| Compound | Symmetry | Case | measured | Theory | Remark | Result |
|---|---|---|---|---|---|---|
| KYVO4 | Pbcm, #57 | - | - | PBE+U | - | average volume per atom 13.7 A^3/atom |
| Si2CO2 | I-4m2, #119 | - | - | MACE-MPA-0+D3(BJ) (machine-learned potential) | doubtful: it relaxed to a cell whose proportions differ from the given one's by over 8% | E_form -1.65 eV per atom |
| CaIn2Si2 | P4mm, #99 | +1.5% strain applied along the [001] axis | - | DFT-PBEsol | - | lattice constant a 4.337 Å; c-axis lattice parameter 7.261 Å; theoretical density 3.962 g/cm3; mean nearest-neighbour distance 2.786 Å; min. Si–1NN distance 2.691 Å; longest Si–X distance (X = first-shell neighbor) 3.171 Å |
| Al3Sb2P | Cmc21 | - | - | DFT-PBEsol | without LO-TO splitting | highest phonon wavenumber at q = 0 (without LO–TO splitting) 413 cm-1 |
| Sr2AgGaO4 | P4/mmm, #123 | - | - | DFT-PBE | - | electron effective mass m* 0.28 m0 |
| Ba2TiNbO6 | P4/mmm, #123 | - | - | DFT-PBEsol | - | DOS within ~0.2 eV of E_F 0.198 states/eV per atom; G_VRH 109.0 GPa; polycrystalline Young's modulus (Hill) 272.5 GPa; elastic stiffness coefficient c11 343.5 GPa; elastic stiffness coefficient c12 103.7 GPa; elastic stiffness coefficient c13 102.4 GPa |
| Mo3SnS8 | Imm2, #44 | +0.75% equibiaxial strain in (010) | - | GFN1-xTB (tight binding) | - | DOS within ~0.4 eV of E_F 0.196 states/eV per atom |
| SnSiO4 | I41md | -2.4% biaxial strain in the (001) plane | - | DFT (r2SCAN) | - | average volume per atom 9.6 A^3/atom |
| zirconium titanate | I-4m2, #119 | -1.2% strain applied along the [110] axis | unstrained ZrTiO4 (alloy, Pbcn): band gap = 3.65 eV (diffuse reflectance at room temperature) | DFT (LDA) | - | calculated smallest valence-to-conduction band gap at the same k-point 2.462 eV |
| Ge3N4 | I-43d | - | - | PET-OMAD-S (machine-learned potential) | - | average volume per atom 11.3 A^3/atom |
| Mg3Zr3Tl2 | Amm2, #38 | - | - | DFT-PBE | doubtful: it includes the strain energy of another functional's geometry | E_form -0.01 eV per atom |
| hafnium germanate | I-4m2, #119 | using the HfSiO4 cell parameters | - | GW (G0W0@PBE) | - | calculated VBM–CBM gap 6.12 eV |
| HfTiSi2 | Cmmm | - | - | PW91 | doubtful: it includes the strain energy of another functional's geometry | E_form -0.44 eV per atom |
| PdPt3Ni4Si8 | Pm | - | - | DFT-PBE | - | DOS within ~0.4 eV of E_F 0.299 states/eV per atom |
| TaZrN2 | P-6 | - | - | PET-MAD-S 1.6 (machine-learned potential) | - | B_0 241 GPa |
| Ba2HfZrO6 | Fm-3m, #225 | +1% equibiaxial strain in (001) | - | DFT (LDA) | - | average volume per atom 14.4 A^3/atom |
| Al2AsP | P3m1 | - | - | HSE06@PBE | - | calculated VBM–CBM gap 2.40 eV |
| strontiofluorite (strontium fluoride) | - | - | - | r2SCAN+rVV10 | - | min. optical phonon freq. at Γ (imag. as negative) 235.8 cm-1 |
| LaYAl2O6 | R32, #155 | -1.2% equibiaxial strain in (0001) | - | HSE06@PBE | - | calculated VBM–CBM gap 6.58 eV |
| MnFePd3Ni3 | Pmmm, #47 | +2.4% strain applied along the [010] axis | - | DFT (r2SCAN) | - | DOS within ~0.2 eV of E_F 0.487 states/eV per atom; spin polarisation of the electronic states near the Fermi level -43.94 %; largest single-site spin moment (m_max) 4.009 μB; energy difference ΔE with respect to the unstrained lattice 3.609 meV/atom; uniaxial stress σ (positive in tension) 3.799 GPa |
| K6TaNbSe16 | C2, #5 | -1% equibiaxial strain in (001) | - | SevenNet-0 (machine-learned potential) | - | average volume per atom 31.8 A^3/atom |
| SrAgSeH | P4/nmm, #129 | - | - | DFT-PBEsol | - | calculated VBM–CBM gap 1.14 eV |
| 33R-silicon carbide | - | +0.8% strain applied along the [0001] axis | unstrained SiC (α, P63mc): electron mass = 0.6 m_e (averaged effective mass) | DFT-PBEsol | - | electron effective mass m* 0.49 m0 |
| Rb2KAlF6 | Fm-3m, #225 | - | - | DFT (r2SCAN) | - | calculated VBM–CBM gap 7.63 eV |
| caesium calcium bromide | Pm-3m, #221 | using the CsPbBr3 cell parameters | - | DFT-PBE | - | mean nearest-neighbour distance 3.254 Å; average Ca-site bond length (6 nearest neighbors) 3.005 Å |
| SrMgHfZrO6 | Pmm2, #25 | under an applied pressure of 2 GPa | - | DFT-PBEsol | - | calculated smallest valence-to-conduction band gap at the same k-point 3.195 eV |
| MgZnO2 | P3m1 | +3% biaxial strain in the (0001) plane | - | DFT (LDA) | - | energy difference ΔE with respect to the unstrained lattice 11.16 meV/atom; average in-plane stress (tensile positive) 4.553 GPa |
| NiOsCl6 | C2, #5 | - | - | PBE+D3(BJ) | - | DOS within ~0.2 eV of E_F 0.515 states/eV per atom; largest single-site spin moment (m_max) 1.282 μB |
| RhPt | R-3m, #166 | -4.5% equibiaxial strain in (10-10) | - | DFT-PBEsol | - | average volume per atom 13.7 A^3/atom |
| wurtzite MgS | P63mc | - | - | WC | - | electron effective mass m* 0.25 m0 |
| WNbS4 | P-6m2, #187 | +1% equibiaxial strain in (0001) | - | DFT (r2SCAN) | - | DOS within ~0.2 eV of E_F 0.421 states/eV per atom |
| InGa2AlAs4 | Cm, #8 | - | - | DFT-PBE | - | average As-site bond length (4 nearest neighbors) 2.537 Å |